When barium manganite (space group P6<sub>3</sub>mc) is calculated with vdW-DF3-opt2, the volume is 13.3 Å³/atom. As measured, BaMnO3 (P63/mmc) has a volume of 13.03 Å³/atom (diffraction).
When YPtSb (space group F-43m) is calculated with HSEsol, the volume is 23.0 Å³/atom. Experiment gives it a volume of 23.05 Å³/atom (diffraction).
When bct indium is calculated with rVV10, the volume is 28.3 Å³/atom. Experimentally, it has a volume of 25.49 Å³/atom (diffraction).
We ran AM05 on Fe3Si (space group Fm-3m) and found that its volume is 10.5 Å³/atom. In experiments on it, the volume is 11.24 Å³/atom (diffraction).